DFT results

[r²SCAN] MgZr3C2N2 [P4/mmm]: density = 5.93 g/cm³, cohesive energy = 6.66 eV/atom, states at Fermi level = 0.088 per eV per atom
[r2SCAN+U] cubic Ni₁₆SnSi₇O₃₂ [No. 215]: density = 5.48 g/cm³, energy above competing phases = 11 meV/atom
[r²SCAN] cubic GaGe₃₁ [No. 217], NM calculation: density = 5.27 g/cm³, cohesive energy = 3.84 eV/atom, states at Fermi level = 0.104 per eV per atom
[r²SCAN] Hf4Pt4InSn3 [P-43m]: density = 12.72 g/cm³, energy above competing phases = 11 meV/atom, cohesive energy = 6.05 eV/atom, states at Fermi level = 0.51 per eV per atom
[r²SCAN] orthorhombic Zn(OH)F [No. 62]: shear modulus = 33 GPa, Young's modulus = 89 GPa
[r²SCAN] tetragonal CaMgSi [No. 129]: formation energy = -0.48 eV per atom
[HSE] cubic In₂Ti₂O₇ [No. 227]: calculated band gap = 2.03 eV
[r2SCAN+rVV10] rhombohedral Sr₃Nb₂O₈ [No. 166]: formation energy = -3.18 eV per atom
[r²SCAN] rhombohedral LiMgTiSbO₆ [No. 146]: net magnetic moment = 0.00 μB per atom
[r²SCAN] KSc2V4Si8O24 [C2/m]: formation energy = -2.93 eV per atom
[r²SCAN] rhombohedral Ra₃(AsO₄)₂ [No. 166]: net magnetic moment = 0.00 μB per atom
[r²SCAN] orthorhombic Ca₂VSbO₆ [No. 36], (010) surface: surface energy = 0.58 J/m²
[r²SCAN] NaCu3Ru4O12 [Im-3]: volume = 10.1 Å³ per atom [measured: volume 10.16 Å³/atom (diffraction)]
[LDA] tetragonal Ir₂TaAl [No. 139]: calculated band gap = 0.00 eV
[r2SCAN+U] monoclinic AlTi₃O₈ [No. 12]: bulk modulus = 179 GPa
[r²SCAN] Sc2W3O12 [Ia-3d]: net magnetic moment = 0.00 μB per atom